Computed values

| Crystal | Space group | Case | lab value | Method | Remark | Result |
|---|---|---|---|---|---|---|
| ordered LiTa0.5Nb0.5O3 | C2, #5 | - | - | rSCAN | - | electron effective mass 1.81 m_e |
| ordered Y5Ge1.5Si1.5 | P-62m, #189 | uniaxially strained by -2.25% along [0001] | - | DFT (PBEsol) | doubtful: the average over energy may be far from the value at the Fermi level itself, and can even change the other way | mean density of states in a window of roughly ±0.4 eV centred on EF 0.681 states/eV per atom |
| Au3Be4Cd | R3, #146 | - | - | DFT (PBE) | - | formation energy per atom 0.0 eV/atom |
| ZnSn2Se3 | I4/mmm, #139 | lattice parameters set to Pb2ZnSe3 values | - | rev-vdW-DF2 | - | mean NN distance 2.639 Å; mean bond length between the Sn site and its 6 nearest neighbours 3.052 Å |
| MgZnSn2O6 | R3 | - | - | SevenNet-0 (machine-learned potential) | - | c44 38.59 GPa; Voigt-Reuss-Hill Poisson ratio ν_VRH 0.340; longitudinal wave velocity of the polycrystalline aggregate 5.961 km s⁻¹; S-wave velocity of the polycrystalline material 2.933 km s⁻¹; θD from elastic constants 430.4 K |
| Mn2Sb2O5 | P-3m1 | - | - | DFT (PBEsol) | doubtful | mean density of states in a window of roughly ±0.2 eV centred on EF 0.127 states/eV per atom; spin polarization near EF 71.11 % |
| B4PAsSb2 | P3m1, #156 | - | - | DFT (PBEsol) | - | density 5.357 g/cm³; mean NN distance 2.097 Å; unit-cell edge length a 3.486 Å; cell length c 11.56 Å; mean bond length between the B site and its 4 nearest neighbours 2.148 Å |
| Ti5C2N3 | I4/mmm, #139 | uniaxially strained by -1.5% along [001] | - | DFT (PBE) | - | unit-cell edge length a 3.035 Å; cell length c 21.10 Å; density 5.218 g/cm³; mean NN distance 2.103 Å; min. C–1NN distance 2.091 Å; largest C–ligand distance in the first coordination shell 2.146 Å |
| alpha′-InAg3 | - | (110) in-plane biaxial strain of +1.5%, no out-of-plane cell relaxation | - | SevenNet-l3i5 (machine-learned potential) | without LO-TO splitting | ω_max(Γ) 118 cm^-1 |
| In2SrBaO5 | Cc, #9 | uniaxially strained by +1.5% along [100] | - | r2SCAN meta-GGA | - | electron effective mass 0.29 m_e |
| vanadium pentoxide | Pmmn, #59 | - | smallest direct gap 2.3 eV (powder, diffuse reflectance) | HSE06 hybrid DFT | - | computed direct gap Eg,dir 3.429 eV |
| osbornite (titanium nitride) | - | +1.6% [111] uniaxial strain, lateral dimensions fixed | - | DFT-LDA | - | mean density of states in a window of roughly ±0.2 eV centred on EF 0.402 states/eV per atom; average Fermi velocity 7.295 10⁵ m/s; energy relative to the unstrained structure 3.991 meV atom⁻¹; stress along the uniaxial loading direction (positive for tension) 8.540 GPa |
| ordered Ga0.5Al0.5As0.5Sb0.5 | R3m, #160 | - | - | r2SCAN meta-GGA | - | computed direct gap Eg,dir 0.710 eV |
| ordered Sn0.5Ge0.5 | P6_3mc, #186 | - | - | r2SCAN meta-GGA | - | density 5.522 g/cm³; mean NN distance 2.651 Å; unit-cell edge length a 4.321 Å; cell length c 7.117 Å; shortest interatomic distance involving Sn 2.651 Å |
| rock-salt sodium iodide | - | (001) in-plane biaxial strain of +2.4%, no out-of-plane cell relaxation | - | DFT (PBEsol) | - | energy relative to the unstrained structure 3.488 meV atom⁻¹; avg. in-plane stress (+ = tension) 0.899 GPa |
| Pb2TlCsF6 | R3, #146 | - | - | SevenNet-0 (machine-learned potential) | without LO-TO splitting | ω_max(Γ) 356 cm^-1 |
| Hg2Sr | P6/mmm, #191 | - | - | r2SCAN meta-GGA | - | mean density of states in a window of roughly ±0.2 eV centred on EF 0.586 states/eV per atom; polycrystalline shear modulus in the Voigt-Reuss-Hill approximation 15.55 GPa; Young's modulus E in the Hill approximation 40.87 GPa; c11 80.09 GPa; c12 44.35 GPa; c13 21.58 GPa |
| Cu2BaS2 | I4/mmm, #139 | - | Cu2BaS2 (Pnma): volume 19.67 Å³/atom (diffraction) | PET-OMat-S (machine-learned potential) | - | volume per atom 19 Å3/atom |
| AlIn2P3 | I-4m2, #119 | lattice parameters set to In2AlAs3 values | - | MACE-MPA-0 (machine-learned potential) | - | c44 39.16 GPa |
| NiPt2CoSi4 | Pm, #6 | - | - | MACE-MPA-0 (machine-learned potential) | - | K0 176 GPa |
| CaCo2O4 | Cmcm | -2.25% biaxial strain in the (001) plane | - | DFT-LDA | - | largest Co–ligand distance in the first coordination shell 2.016 Å; relative change in the (001) interplanar spacing 2.176 % |
| liberite (lithium beryllium silicate) | - | - | - | DFT (PBE) | doubtful: it includes the strain energy of another functional's geometry | formation energy per atom -2.6 eV/atom |
| ScAlPAs | Pmn21 | - | - | DFT (PBEsol) | - | K0 67 GPa |
| orthorhombic molybdenum monoboride | - | - | melting point 2550 °C (β) | r2SCAN meta-GGA | - | mean density of states in a window of roughly ±0.2 eV centred on EF 0.419 states/eV per atom; average Fermi velocity 6.090 10⁵ m/s; melting temperature 2709 K |
| AgMnAsS3 | Cc | on the lattice of AgHgAsS3 | - | DFT (PBE) | - | computed energy gap 0.9 eV |
| In2BSb3 | P-3m1, #164 | (11-20) plane strained biaxially by +2% | - | r2SCAN meta-GGA | - | unit-cell edge length a 3.506 Å; cell length c 14.28 Å; density 6.728 g/cm³; mean NN distance 2.898 Å; min. In–1NN distance 3.363 Å; largest In–ligand distance in the first coordination shell 3.625 Å |
| A15 HgTi3 | Pm-3n, #223 | - | - | r2SCAN meta-GGA | - | formation energy per atom -0.1 eV/atom |
| PbAu2Na2Ge | Cm, #8 | - | - | DFT (PBE) | - | volume per atom 24 Å3/atom |
| HfZr3O8 | P-42m | - | - | DFT (PBE) | - | electron effective mass 0.81 m_e |
| Ni3Sn2Bi2 | C2/m | +3% biaxial strain in the (001) plane | - | r2SCAN meta-GGA | - | volume per atom 20 Å3/atom |
| 21R-silicon carbide | - | (0001) plane strained biaxially by +3.6% | unstrained SiC (21R, R3m): band gap 2.86 eV (exciton energy gap, at 4.2 or 6 K) | mBJ | - | computed energy gap 2.6 eV |
| H4CoO2BrCl | Cm, #8 | alternating spin-up and spin-down (010) planes | - | HSE06 hybrid DFT | - | computed direct gap Eg,dir 4.310 eV; largest single-site spin moment (m_max) 2.706 μB |